1. WAu7 in Im-3m: PBE computed E_g 0.00 eV
2. Sn8Sb4Br3Cl in R-3m: SCAN computed E_g 0.00 eV
3. YCu, (110) film, about 7 Å thick: PBE computed E_g 0.00 eV
4. rock-salt ScBi in Fm-3m: BLYP computed E_g 0.00 eV
5. TiZr2Pb3O9 in P3m1: HSE06 computed E_g 4.10 eV
6. Cu5Ni, thin film exposing the (010) face, about 11 Å thick, with Ag for the outermost Cu: PBEsol computed E_g 0.00 eV
7. zinc-blende indium mononitride(1 1 0) surface, 8.9 Å film: PBE computed E_g 0.43 eV; vs expt.: bulk InN (zincblende, F-43m): band gap = 0.61 eV (direct)
8. SrFe2As2 in I4/mmm, (101) surface, 3.8 Å film: WC (remark: doubtful) computed E_g 0.16 eV
9. In4CdAs4S(11-20) surface in R3m, 8.7 Å film: HSE06 computed E_g 1.46 eV
10. Al2PAs in R3m, (11-20) surface, 9.9 Å film: LDA computed E_g 0.86 eV
11. NiIrSi2, thin film exposing the (010) face, about 12 Å thick (on the ordered crystal's own axes): r²SCAN+rVV10 computed E_g 0.00 eV
12. PbFCl-type BaFI: HSE06@PBE computed E_g 4.82 eV
13. SnPbSe2(1 0 0) surface in P4/nmm, 8.7 Å film: PW91 computed E_g 0.85 eV
14. W2MoTiGe8 in Pm: PBEsol computed E_g 0.00 eV
15. ordered PbS0.5Te0.5 in R-3m: HSE06 computed E_g 0.89 eV
16. nickel monosilicide (NiSi) in Pmmn, (0 1 0) facet, 9.8 Å film: LDA computed E_g 0.00 eV; vs expt.: bulk NiSi (Pnma): band gap = 0 eV (a metal, no gap)
17. Mg4OF6 in P42/nmc: HSE06 computed E_g 7.31 eV
18. ScAlN2 in C2/m, (010) surface, 7.6 Å film: PBE computed E_g 0.70 eV
19. tetragonal plumbous oxide, free-standing 2D crystal, 2 layers: PBE0@PBE computed E_g 3.69 eV; vs expt.: bulk PbO (P4/nmm): band gap = 1.94 eV (300 K, optical absorption)
20. Ga2InAs3(1 0 0) surface in Imm2, 8.1 Å film: HSE06@PBE computed E_g 1.63 eV
21. WTa, thin film exposing the (100) face, about 8 Å thick, with Nb for the outermost Ta: LDA computed E_g 0.00 eV
22. Ga3As2Sb(1 0 0) surface in C2, 6.2 Å film: PW91 computed E_g 0.27 eV
23. ReMoS4 in Cm, free-standing 2D crystal, 1 layer: PBE+D3(BJ) computed E_g 0.00 eV
24. ScYLa2Be4O10 in P1: HSEsol computed E_g 5.98 eV